crystal, space group, case, method, remark, calculated E_gap [eV], lab value
ZnPbSe2, P3m1, -, PBE0@PBE, -, 1.89, -
ordered In0.5Ga0.5N, P3m1, -0.5% axial strain in the [11-20] direction, GW (G₀W₀@PBE), -, 0.86, "In0.5Ga0.5N (alloy, wurtzite, P63mc): band gap = 1.75 eV (film, 295 K, optical absorption)"
GaAgO2, R-3m, lattice fixed to that of AgInO2, LDA (VWN), -, 0.00, unstrained GaAgO2 (Pna21): band gap = 2.19 eV (powder)
WTiTe4, -, sheet, r2SCAN, -, 0.00, -
ordered Hf0.5Zr0.5Se2, I-4m2, at 3 GPa, HSE06, -, 0.20, -
GaPbLi2, P4/mmm, lattice fixed to that of Li2PbSn, SCAN, -, 0.00, -
rock-salt CsCl, Fm-3m, +1% axial strain in the [110] direction, HSE06, -, 6.25, unstrained CsCl (Pm-3m): band gap = 8.1 eV
InAuO2, P3m1, -, PBE+D3(BJ), -, 0.00, -
LuLaO3, P3m1, -, HSE03, -, 5.38, "LuLaO3 (perovskite, Pnma): optical gap = 5.6 eV"
NbZrHfN3, I4mm, "+3% (001) biaxial strain, out-of-plane dimension fixed", PBEsol, -, 0.00, -
Sn2TeO5, C2/c, -, HSE06@PBE, -, 1.99, -
ordered Ga0.75Al0.25P, Amm2, biaxially strained by +0.75% in the (001) plane, PBE0@PBE, -, 2.76, -
CuO, -, "two-dimensional crystal, uniaxially strained in-plane by +1.2%, normal to a shortest lattice vector", revPBE, -, 0.00, -
anatase HfO2, I4_1/amd, -, PBE0@PBE, -, 6.99, HfO2 (phase not stated): band gap = 5.6 eV
AlLuO3, C2/m, lattice fixed to that of InAlO3, HSE06@PBE, -, 6.21, -
AlLaO3, R3m, lattice fixed to that of InAlO3, PBE+D3(BJ), -, 1.65, "unstrained AlLaO3 (perovskite, R-3c): band gap = 5.6 eV"
fcc Al, -, biaxially strained by -1% in the (001) plane, r2SCAN, -, 0.00, "unstrained Al (Fm-3m): band gap = 0 eV (a metal, no gap)"
AlGaO3, R-3, -1.5% biaxial strain in the (0001) plane, HSE06@PBE, -, 6.15, "AlGaO3 (alloy, R-3c): band gap = 6.45 eV (film, XPS energy-loss onset)"
Pb3Cd5Te8, Cm, -, HSE06@PBE, -, 1.45, -
HfBe5, P6/mmm, applied [1-100]–[0001] shear of +1.5%, PBEsol, -, 0.00, -
PbGeCSi, R3m, -, r2SCAN, -, 0.00, -
BiScPb2O6, P4/mmm, -, r2SCAN, doubtful: the gap is so narrow that the bands may be crossed or inverted, 0.13, -
AlNiCo2, Pmmm, lattice fixed to that of Co2PtAl, PBE, -, 0.00, -
Ag2H, P-3m1, -, PBEsol, -, 0.00, -